Calculated properties

* SrCaAuSb (F-43m): MACE-MPA-0 (machine-learned potential) shear modulus (Hill average) 18.77 GPa, Young's modulus (Hill average) 48.33 GPa, elastic constant C11 76.18 GPa, elastic constant C12 18.82 GPa, elastic constant C44 14.04 GPa, Poisson's ratio (Hill average) 0.288
* intermetallic RuGa2 (I4/mmm, No. 139): GAM shear modulus (Hill average) 120.8 GPa, Young's modulus (Hill average) 291.7 GPa, elastic constant C11 262.1 GPa, elastic constant C12 139.7 GPa, elastic constant C13 99.46 GPa, elastic constant C33 292.1 GPa
* BTe (Fmm2, No. 42), using the BSe cell parameters: vdW-DF3-opt1 density of states within about 0.2 eV of the Fermi level 0.133 states/eV per atom
* TaRuNiAl (P4mm): MACE-MPA-0 (machine-learned potential) (remark: doubtful: it relaxed to a cell whose proportions differ from the given one's by over 8%; without LO-TO splitting) highest zone-center phonon frequency 332 cm-1
* Mg3MoP4 (Pmn21), -1% uniaxial strain along [100]: HSE06 longest distance from Mg to its first shell of neighbours 2.588 Å, mean transverse strain 0.386 %
* intermetallic W3Rh5 (Amm2, No. 38), at 4.5 gigapascals: r2SCAN lowest optical phonon at the zone centre (negative if imaginary) 99.28 cm⁻¹
* Zn2Ge2P2SbAs (P1), +2.4% biaxial strain in the (001) plane, other dimensions held: HSE06 theoretical smallest direct gap 0.926 eV, energy relative to the unstrained cell 12.21 meV/atom, mean in-plane stress, positive in tension 3.397 GPa
* barium scandium oxide (Ba3Sc4O9) (R-3, No. 148): SOGGA (remark: doubtful: the cell's symmetry or starting geometry may have kept it from a lower structure) theoretical band gap 3.40 eV
* nickel germanide (NiGe) (Pmmn, No. 59): PBEsol density 8.550 g/cm³, mean distance to the nearest neighbour 2.353 Å, lattice constant a 3.196 Å, lattice constant b 3.316 Å, lattice constant c 4.813 Å, mean distance from the Ge site to its 6 nearest neighbours 2.438 Å
* intermetallic TaRh (Cmcm, No. 63): LDA (remark: doubtful: it includes the strain energy of another functional's geometry) energy relative to the P4/mmm structure 44.99 meV/atom
* tungsten boride (W2B) (I4/mcm, No. 140): HSE06 volume 12.2 Å³/atom; vs lab value: volume 12.26 Å³/atom (diffraction)
* rutile O2Sn, under uniaxial strain of +3.6% in the [001] direction: PBEsol energy relative to the unstrained cell 13.43 meV/atom, uniaxial stress, positive in tension 9.648 GPa